With LDA, we obtain for B2 FeCo in No. 221 (at 1.5 GPa) a density of states within about 0.2 eV of the Fermi level of 0.935 states/eV per atom, a mean Fermi velocity of 3.111 10⁵ m/s, a spin polarisation near the Fermi level of -65.84 % and a largest spin moment on one atom of 2.522 μB. Measurements on Fe0.5Co0.5 (B2, Pm-3m) at ambient pressure find an ordered moment of 3 μB (for Fe, ordered alloy, approximate value, polarised neutron diffraction).

Calculations on Ni2BaPAs in No. 99 (spins alternating (001) planes) with PBE yield a volume of 19.4 Å³ per atom.

With SevenNet-l3i5 (machine-learned potential), we obtain for Sn3GeSi2 in No. 156 (+1% biaxial strain in the (10-10) plane) a volume of 28.6 Å³ per atom.

With PET-OMat-S (machine-learned potential), we obtain for PbBeS2 in No. 123 a lowest optical phonon at the zone centre (negative if imaginary) of -364.8 cm⁻¹.

With PBEsol, we obtain for SnPbTe2 in No. 123 (+1.5% uniaxial strain along [100], other dimensions held) an energy relative to the unstrained cell of 1.804 meV/atom and a uniaxial stress, positive in tension of 1.190 GPa.

With rigid-ion Morse (force field), we obtain for LiAlO2 (lithium aluminate) in No. 156 a volume of 9.7 Å³ per atom. As measured, LiAlO2 (P41212) has a volume of 10.43 Å³/atom (345 K, diffraction).

With WC, we obtain for MgZnO2 in R-3m an energy of formation of -2.08 eV per atom.

With r2SCAN+D3(BJ), we obtain for SnZnCu2O4 in No. 99 a density of states within about 0.2 eV of the Fermi level of 0.251 states/eV per atom.

With PET-OMat-S (machine-learned potential), we obtain for CuAg2Co in No. 160 (-3% uniaxial strain along [0001], other dimensions held) an energy relative to the unstrained cell of 8.095 meV/atom and a uniaxial stress, positive in tension of -6.120 GPa.

With PBEsol, we obtain for ordered In1.5Ga0.5O3 in No. 146 (-2.4% biaxial strain in the (0001) plane) a lattice constant a of 5.251 Å, a lattice constant c of 14.54 Å, a density of 7.319 g/cm³, a mean distance to the nearest neighbour of 2.026 Å, a shortest distance from O to its first shell of neighbours of 1.951 Å and a longest distance from O to its first shell of neighbours of 2.250 Å.

With GW (G₀W₀@PBE), we obtain for YGaN2 in No. 156 a calculated smallest direct gap of 1.903 eV.

With PBE, we obtain for Mn3ZnTe4 in No. 164 a net moment of 1.52 μB per atom.